{"compound": "PtPd2NiGe4", "space_group": "Pm", "system": "-0.5% biaxial strain in the (001) plane", "method": "DFT (PBE)", "volume [Å³ per atom]": 15.9}
{"compound": "TaNbSi2", "space_group": "Immm", "method": "DFT (r2SCAN)", "formation energy [eV per atom]": -0.28}
{"compound": "NaCl", "method": "DFT (PBE)", "calculated band gap [eV]": 5.19, "measured": "band gap = 8.6 eV (NaCl structure)"}
{"compound": "ZrGe2SiO8", "space_group": "Pmmm, orthorhombic", "method": "DFT (PBE)", "density [g/cm³]": 5.301, "mean distance to the nearest neighbour [Å]": 1.885, "lattice constant a [Å]": 2.945, "lattice constant b [Å]": 6.394, "lattice constant c [Å]": 6.531, "mean distance from the Zr site to its 6 nearest neighbours [Å]": 2.055}
{"compound": "alpha-NiS", "space_group": "P63/mmc, hexagonal", "method": "DFT (PBE)", "resistivity times mean free path, ρλ (in the basal plane) [10⁻¹⁶ Ω m²]": 15.26, "resistivity times mean free path, ρλ (along c) [10⁻¹⁶ Ω m²]": 7.261}
{"compound": "ZnBi2TiO6", "space_group": "Amm2, orthorhombic", "method": "WC", "remark": "doubtful: it includes the strain energy of another functional's geometry", "energy relative to the P4mm structure [meV/atom]": 14.84}
{"compound": "LuFe6Sn6", "space_group": "P6/mmm", "method": "DFT (PBE)", "calculated gap between filled and empty bands at the mesh's k-points, which can be wider than the band gap (0 if under 0.1 eV) [eV]": 0.00}
{"compound": "SnGeO2", "space_group": "P4mm, tetragonal", "method": "PBE0@PBE", "calculated smallest direct gap [eV]": 3.270}
{"compound": "K2TaNbO6", "space_group": "Pm, monoclinic", "method": "BLYP", "remark": "doubtful: it includes the strain energy of another functional's geometry", "formation energy [eV per atom]": -2.80}
{"compound": "RuCoNiAl6", "space_group": "P3m1, trigonal", "method": "MACE-MPA-0 (machine-learned potential)", "elastic constant C44 [GPa]": 35.06}
{"compound": "HfZrO4", "space_group": "Cmmm, orthorhombic", "method": "optB86b-vdW", "remark": "doubtful: it includes the strain energy of another functional's geometry", "energy relative to the Pmmn structure [meV/atom]": 26.12}
{"compound": "Hf2ZrNbO8", "space_group": "P-4m2, tetragonal", "method": "DFT (PBEsol)", "lattice constant a [Å]": 3.554, "lattice constant c [Å]": 10.20, "density [g/cm³]": 8.619, "mean distance to the nearest neighbour [Å]": 2.052}
{"compound": "ZrPtSe2Te2", "system": "sheet, +3% biaxial strain in its plane", "method": "HSE06@PBE", "calculated smallest direct gap [eV]": 1.232}
{"compound": "HgZnSTe", "space_group": "P3m1, trigonal", "method": "PET-OMat-S (machine-learned potential)", "volume [Å³ per atom]": 28.2}
{"compound": "CrVO4-type PVO4", "space_group": "Cmcm, orthorhombic", "system": "-1.2% uniaxial strain along [100]", "method": "DFT (PBEsol)", "remark": "not the ground state", "largest spin moment on one atom [μB]": 1.505, "measured": "PVO4 (Cmcm): ordered moment = 0.8 μB (for V, at 2 K, by neutron diffraction, on a powder)"}
{"compound": "CdI2-type PtSe2", "system": "at 1 GPa", "method": "PBE+D3(BJ)", "volume [Å³ per atom]": 19.5, "measured": "PtSe2 (P-3m1) at ambient pressure: volume = 20.18 Å³/atom (diffraction)"}